AM05 predicts that Ni2InSn3 (space group Pn-3m) has a mean density of states in a window of roughly ±0.4 eV centred on E$_F$ of 0.353 states/eV per atom.
r²SCAN gives Ni8Al2P (space group Immm) (+2.4% uniaxial strain along [100], other dimensions held) a mean density of states in a window of roughly ±0.4 eV centred on E$_F$ of 0.728 states/eV per atom, an energy relative to the unstrained structure of 6.280 meV atom⁻¹ and a longitudinal stress in uniaxial tension (+) or compression (−) of 7.604 GPa.
HSE06+D3(BJ) predicts that Nb$_2$FeS$_6$ (space group No. 8) (Cm-type order, 56% pairs of dissimilar atoms) has a mean density of states in a window of roughly ±0.4 eV centred on E$_F$ of 0.146 states/eV per atom, a spin polarisation near the Fermi level of -20.36 % and a largest atomic spin magnetic moment of 2.026 Bohr magnetons.
SOGGA predicts that RuInSe4 (space group P21/c) has a mean density of states in a window of roughly ±0.4 eV centred on E$_F$ of 0.419 states/eV per atom.
MS-PBEl predicts that In$_2$ZrSc$_3$C$_2$ (space group No. 164) has a mean density of states in a window of roughly ±0.4 eV centred on E$_F$ of 0.499 states/eV per atom.
PBEsol gives Ca2RuAu3O6 (space group C2/m) a mean density of states in a window of roughly ±0.4 eV centred on E$_F$ of 0.413 states/eV per atom, a spin polarisation near the Fermi level of 12.28 % and a largest atomic spin magnetic moment of 1.122 Bohr magnetons.
r²SCAN gives Tl$_2$SbBi (space group No. 115) a mean density of states in a window of roughly ±0.4 eV centred on E$_F$ of 0.181 states/eV per atom.
WC predicts that copper manganite (space group No. 227) (AFM ↑↑↓↓) has a mean density of states in a window of roughly ±0.4 eV centred on E$_F$ of 0.633 states/eV per atom, a largest atomic spin magnetic moment of 2.240 Bohr magnetons and a relative total energy (ferromagnetic start = 0) of 94.96 meV per Mn atom.
PBEsol+SOC gives MnZn13 (space group C2/m) a mean density of states in a window of roughly ±0.4 eV centred on E$_F$ of 0.291 states/eV per atom, a largest atomic spin magnetic moment of 1.444 Bohr magnetons and a maximum on-site orbital magnetic moment (absolute value) of 0.006 Bohr magnetons.
HSE06 predicts that Pd$_4$ZrTi$_2$Ge$_2$Si$_2$ (space group No. 71) has a mean density of states in a window of roughly ±0.4 eV centred on E$_F$ of 0.325 states/eV per atom.
SCAN gives W2Ir3Ru3 (space group P-3m1) (on the lattice of Nb2Ir3Ru3) a mean density of states in a window of roughly ±0.4 eV centred on E$_F$ of 0.541 states/eV per atom.
PBEsol predicts that NiPtGe$_2$ (space group No. 6) (biaxially strained by +2.4% in the (100) plane, cell otherwise fixed) has a mean density of states in a window of roughly ±0.4 eV centred on E$_F$ of 0.328 states/eV per atom, an energy relative to the unstrained structure of 17.61 meV atom⁻¹ and an avg. in-plane stress (+ = tension) of 7.686 GPa.
LDA gives Si$_6$CSn$_4$Ge (space group No. 1) (under biaxial strain of -1.5% in the (010) plane) a mean density of states in a window of roughly ±0.4 eV centred on E$_F$ of 0.084 states/eV per atom, an energy relative to the unstrained structure of 5.445 meV atom⁻¹ and an avg. in-plane stress (+ = tension) of -2.736 GPa.
r²SCAN predicts that Pt$_{12}$Fe$_3$Mn (space group No. 229) (remark: not the ground state) has a mean density of states in a window of roughly ±0.4 eV centred on E$_F$ of 0.678 states/eV per atom, a spin polarisation near the Fermi level of -11.70 %, an isotropic shear modulus μ (Hill approximation) of 94.20 GPa, a polycrystalline Young's modulus (Hill) of 250.3 GPa, an elastic stiffness coefficient c$_{11}$ of 331.6 GPa and an elastic stiffness coefficient c$_{12}$ of 198.8 GPa.
vdW-DF-cx gives FeCu2Al4 (space group R-3m) (R-3m order with 50% unlike pairs) (remark: doubtful: the average over energy may be far from the value at the Fermi level itself, and can even change the other way) a mean density of states in a window of roughly ±0.4 eV centred on E$_F$ of 0.415 states/eV per atom.
PBEsol gives Al$_8$Y$_3$Ca (space group No. 160) (under biaxial strain of -3% in the (0001) plane) a mean density of states in a window of roughly ±0.4 eV centred on E$_F$ of 0.535 states/eV per atom, an energy relative to the unstrained structure of 19.79 meV atom⁻¹ and an avg. in-plane stress (+ = tension) of -5.574 GPa.
r²SCAN+D3(BJ) gives WTiS$_2$Se$_2$ (space group No. 164) a mean density of states in a window of roughly ±0.4 eV centred on E$_F$ of 0.247 states/eV per atom, an isotropic shear modulus μ (Hill approximation) of 30.30 GPa, a polycrystalline Young's modulus (Hill) of 76.05 GPa, an elastic stiffness coefficient c$_{11}$ of 182.8 GPa, an elastic stiffness coefficient c$_{12}$ of 54.85 GPa and an elastic stiffness coefficient c$_{13}$ of 9.05 GPa.
r²SCAN gives Ni$_8$Mg (space group No. 139) (collinear AFM, moments changing sign from one (001) plane to the next) a mean density of states in a window of roughly ±0.4 eV centred on E$_F$ of 1.513 states/eV per atom and a largest atomic spin magnetic moment of 0.475 Bohr magnetons.
r²SCAN predicts that LuBaP$_2$O$_8$ (space group No. 164) (pressure: 8 GPa) has a mean density of states in a window of roughly ±0.4 eV centred on E$_F$ of 0.732 states/eV per atom.
HSE06 gives Ga$_2$NiCo (space group No. 123) (P4/mmm-type order, 33% pairs of dissimilar atoms) (remark: doubtful: the cells may be in different spin or electronic states, so their differences needn't come from the stated change) a mean density of states in a window of roughly ±0.4 eV centred on E$_F$ of 0.221 states/eV per atom.
PBEsol gives Co$_2$ScC (space group No. 180) (pressure: 2.5 GPa) a mean density of states in a window of roughly ±0.4 eV centred on E$_F$ of 0.857 states/eV per atom.
HSE06 gives Zr$_2$HfBa$_3$Sb$_6$ (space group No. 12) a mean density of states in a window of roughly ±0.4 eV centred on E$_F$ of 0.170 states/eV per atom.
r²SCAN gives AlNi$_6$Mo$_5$ (space group No. 71) (in the Fe$_5$Ni$_6$Al lattice) a mean density of states in a window of roughly ±0.4 eV centred on E$_F$ of 0.813 states/eV per atom.
LDA predicts that Mo$_3$ZrS$_8$ (space group No. 44) (under biaxial strain of -2% in the (010) plane) (remark: doubtful: the average over energy may be far from the value at the Fermi level itself, and can even change the other way) has a mean density of states in a window of roughly ±0.4 eV centred on E$_F$ of 0.304 states/eV per atom.
HSE06 gives Ni$_4$PtIrSi$_6$ (space group No. 25) a mean density of states in a window of roughly ±0.4 eV centred on E$_F$ of 0.165 states/eV per atom.
PBEsol gives Cu$_{12}$NbTi$_2$ (space group No. 87) (pressure: 5 GPa) a mean density of states in a window of roughly ±0.4 eV centred on E$_F$ of 0.558 states/eV per atom.
AM05 predicts that SnPtSr (space group No. 198) has a mean density of states in a window of roughly ±0.4 eV centred on E$_F$ of 0.402 states/eV per atom.
PBEsol gives Pt$_4$CoFe (space group No. 11) a mean density of states in a window of roughly ±0.4 eV centred on E$_F$ of 1.054 states/eV per atom, a spin polarisation near the Fermi level of -25.49 % and a largest atomic spin magnetic moment of 3.043 Bohr magnetons.
PBEsol gives Co2FeSi (space group Pm-3m) a mean density of states in a window of roughly ±0.4 eV centred on E$_F$ of 0.833 states/eV per atom, a spin polarisation near the Fermi level of -53.66 %, a largest atomic spin magnetic moment of 2.715 Bohr magnetons and a ΔE vs. Fm$\bar{3}$m order of 43.32 meV atom⁻¹. As measured, Co2FeSi (L2_1 full Heusler, Fm-3m) has an ordered moment of 2.6 μB (for Fe, 300 K, XMCD at L2).
WC gives In2Al4N3P3 (space group P3m1) a mean density of states in a window of roughly ±0.4 eV centred on E$_F$ of 0.051 states/eV per atom.
rev-vdW-DF2 predicts that La4Zn4Al3In (space group Pm) (-2.25% uniaxial strain along [100]) has a mean density of states in a window of roughly ±0.4 eV centred on E$_F$ of 0.616 states/eV per atom.
HSE06+D3(BJ) predicts that V5S4Se6 (space group P3m1) has a mean density of states in a window of roughly ±0.4 eV centred on E$_F$ of 0.435 states/eV per atom.